trigonal GaAl$_{2}$N$_{3}$ (space group #156) by r²SCAN => Θ$_{D}$ (elastic) 812.3 K
thallium monoiodide, atomically thin sheet, +4.5% biaxial strain in its plane by PBE0@PBE => calculated direct gap E$_{g}$,dir 4.415 eV
monoclinic Re$_{2}$TiTa (space group #10) by GGA-PBE => volume 15.8 A^3/atom
zirconium chloronitride, atomically thin sheet by HSE06@PBE => calculated VBM–CBM gap 3.15 eV
Sr2HfTiO6 (space group P4/mcc) by GGA-PBEsol => formation energy -3.38 eV atom⁻¹
phosphorus(III) oxide, atomically thin sheet by r²SCAN => conduction band minimum below the vacuum level 2.20 eV
hexagonal MoNbS$_{2}$Se$_{2}$ (space group #187), +3% biaxial strain in the (0001) plane by PBE+D3(BJ) => volume 20.0 A^3/atom
monoclinic TiNiNa$_{2}$O$_{4}$ (space group #10), +1.5% biaxial strain in the (100) plane, other dimensions held by HSE06 => max. atomic spin moment m$_{s}$ 1.699 μB
CrNi3 (space group R-3m), -3.6% biaxial strain in the (0001) plane, other dimensions held by GGA-PBEsol => DOS near E$_{F}$ (about ±0.2 eV) 1.427 states/eV per atom, mean carrier speed at the Fermi energy 2.585 10⁵ m/s, spin polarisation in the vicinity of the Fermi level -22.04 %, max. atomic spin moment m$_{s}$ 0.317 μB
orthorhombic MoZrO$_{6}$ (space group #25), -2% biaxial strain in the (100) plane by GGA-PBEsol => distance from Mo to its farthest first-shell neighbor 1.948 Å, strain perpendicular to the (100) plane 0.330 %
trigonal manganese germanium nitride (space group #156) by GGA-PBEsol (remark: not the ground state; doubtful: it includes the strain energy of another functional's geometry) => formation energy 0.02 eV atom⁻¹
rhombohedral germanium(II) telluride by GGA-PBEsol => volume 26.0 A^3/atom; vs experiment: GeTe (Fm-3m): volume = 27.27 Å³/atom (diffraction)
Zr3As (space group P63/mmc) by PET-OMAD-S (machine-learned potential) => formation energy -0.49 eV atom⁻¹
monoclinic antimony sulphoiodide (space group #11), -1.5% uniaxial strain along [100], other dimensions held by PET-MAD-S 1.6+D3(BJ) (machine-learned potential) => uniaxial stress (tension positive) -0.361 GPa
orthorhombic TaBiCa$_{2}$O$_{6}$ (space group #25) by r2SCAN+rVV10 => calculated VBM–CBM gap 1.68 eV
SnF2 (space group P42/mnm) by MACE-MPA-0 (machine-learned potential) => volume 20.1 A^3/atom; vs experiment: SnF2 (P212121): volume = 18.11 Å³/atom (diffraction)
rhombohedral AlInPSb (space group #160), +2.4% biaxial strain in the (0001) plane by GGA-PBEsol => volume 27.9 A^3/atom
Sb$_{2}$SeTe$_{2}$, atomically thin sheet by PET-OMAD-S (machine-learned potential) => mean 2D Young's modulus 43.41 N/m
trigonal NiPtCoFe$_{3}$ (space group #156) by LDA => lattice parameter a 3.973 Å, c lattice constant 4.960 Å, D$_{calc}$ 11.76 g cm⁻³, mean nearest-neighbour (NN) spacing 2.369 Å
CdPbSSe (space group P3m1) by GGA-PBEsol (remark: without LO-TO splitting) => maximum zone-center phonon frequency (no LO-TO splitting) 271 cm⁻¹
PdAuSn8 (space group C222) by GGA-PBEsol => formation energy -0.21 eV atom⁻¹
cubic Laves phase Ni$_{2}$Sc, +1.8% shear strain between [110] and [001] by GGA-PBEsol => mean nearest-neighbour (NN) spacing 2.532 Å, min. Sc–1NN distance 2.802 Å, distance from Sc to its farthest first-shell neighbor 2.963 Å
In4P2AsN (space group R3m) by GGA-PBE => D$_{calc}$ 5.175 g cm⁻³, mean nearest-neighbour (NN) spacing 2.450 Å, lattice parameter a 4.094 Å, c lattice constant 40.47 Å, average distance from the N site to its 4 nearest neighbors 2.366 Å
ilmenite-type MnSnO3 (space group R-3), +3% biaxial strain in the (0001) plane, other dimensions held by PET-OMat-S (machine-learned potential) => strain energy per atom 24.55 meV/atom, mean in-plane normal stress in the tension-positive convention 9.770 GPa
tetragonal VIrSr$_{2}$O$_{6}$ (space group #87) by r²SCAN => volume 11.8 A^3/atom
hexagonal WSTe (space group #186) by GGA-PBE (remark: doubtful: it includes the strain energy of another functional's geometry) => formation energy -0.33 eV atom⁻¹
monoclinic ordered Ge$_{1.5}$Si$_{1.5}$N$_{4}$ (space group #5), +2.25% biaxial strain in the (010) plane by GGA-PBE => calculated VBM–CBM gap 2.39 eV
hexagonal Cd$_{2}$Cs$_{2}$Cl$_{3}$Br$_{3}$ (space group #187) by LDA (remark: doubtful: it includes the strain energy of another functional's geometry) => formation energy -1.76 eV atom⁻¹
monoclinic ordered CoGe$_{0.5}$Si$_{0.5}$ (space group #4) by GGA-PBEsol => min. Si–1NN distance 2.298 Å, distance from Si to its farthest first-shell neighbor 2.798 Å
trigonal AlB$_{3}$N$_{2}$As$_{2}$ (space group #156) by GFN1-xTB (tight binding) => volume 12.3 A^3/atom
Ti4Si3Ge (space group P2/m), +2.4% biaxial strain in the (001) plane, other dimensions held by revPBE => calculated VBM–CBM gap 0.00 eV
MgZnO2 (space group P3m1) by GGA-PBE => formation energy -2.05 eV atom⁻¹